DFT results

r2SCAN+D4 run on MgBe2SeS2 in Cc, +2.4% uniaxial strain along [001] finished: strain energy = 3.272 meV/atom, uniaxial stress (+ tensile, − compressive) = 2.487 GPa
DFT-LDA run on ZrN in P-62m finished: average DOS within approximately ±0.2 eV of the Fermi level = 0.687 states/eV per atom
DFT (r2SCAN) run on Zn3Be2S3Te2 in R3m (remark: without LO-TO splitting) finished: highest Γ-point phonon frequency = 595 cm⁻¹
BLYP run on B2 MnNi in Pm-3m, uniaxial strain ε = +4.5% along [001] finished: average DOS within approximately ±0.2 eV of the Fermi level = 0.703 states/eV per atom, mean magnitude of the group velocity on the Fermi surface = 3.472 10⁵ m/s, spin polarization P close to the Fermi level = -61.55 %, largest local spin magnetic moment μ_spin = 3.547 μB, strain energy = 0.306 meV/atom, uniaxial stress (+ tensile, − compressive) = 0.396 GPa
SevenNet-0 (machine-learned potential) run on AuBe5-type Ni5Zr in F-43m finished: ΔEf = -0.3 eV/atom; vs lab value: formation enthalpy -209.9 kJ/mol, or -0.3625 eV/atom (powder, calorimetry)
evGW0@r2SCAN run on rock-salt BaO in Fm-3m finished: calculated VBM–CBM gap = 3.3 eV; vs lab value: band gap 4.2 eV (single crystal)
DFT (r2SCAN) run on TiZrO4 in C2, +3% equibiaxial strain in (001) finished: minimum optical phonon frequency ω_min at the Γ point (imaginary modes negative) = 144.4 cm⁻¹
MEAM (force field) run on rock-salt TiN in Fm-3m, +2% biaxial strain in the (111) plane finished: strain energy = 13.91 meV/atom, average in-plane stress (σxx + σyy)/2 (tensile > 0) = 11.24 GPa
MS1 run on wurtzite GaP in P63mc, uniaxial strain ε = +0.8% along [11-20] (remark: doubtful: the cell isn't fully relaxed) finished: volume per atom = 21 A^3/atom; vs lab value: unstrained GaP (F-43m): volume 20.24 Å³/atom (diffraction)
TPSS run on α-quartz SiO2 in P3221 finished: volume per atom = 14 A^3/atom; vs lab value: volume 12.56 Å³/atom (diffraction)
hybrid DFT (HSE06) run on V4TaZr in F-43m finished: average DOS within approximately ±0.2 eV of the Fermi level = 1.514 states/eV per atom, stiffness matrix element C11 = 100.4 GPa, stiffness matrix element C12 = 225.8 GPa, stiffness matrix element C44 = -49.28 GPa
DFT (r2SCAN) run on β-Sn in I41/amd, ε = -3.6% along [100], all other strain components zero finished: minimum optical phonon frequency ω_min at the Γ point (imaginary modes negative) = 48.32 cm⁻¹, electron-phonon coupling strength λ = 0.759, electronic mean free path at T = 300 K = 9.662 nm; vs lab value: unstrained Sn (I41/amd): electron–phonon coupling constant 0.7
hybrid DFT (HSE06) run on Rb2TeS2 in Cmc21, +2% equibiaxial strain in (001) finished: calculated VBM–CBM gap = 2.0 eV
hybrid DFT (HSE06) run on AgRbTe in P4/nmm finished: minimum optical phonon frequency ω_min at the Γ point (imaginary modes negative) = 30.36 cm⁻¹
optB88-vdW run on MoO2 in R3m (remark: without LO-TO splitting) finished: highest Γ-point phonon frequency = 702 cm⁻¹; vs lab value: MoO2 (monoclinic, P21/c): highest zone-centre phonon 740 cm⁻¹ (film, Raman spectroscopy)
DFT (PBEsol) run on NiHfGe in Pnma finished: ΔEf = -0.8 eV/atom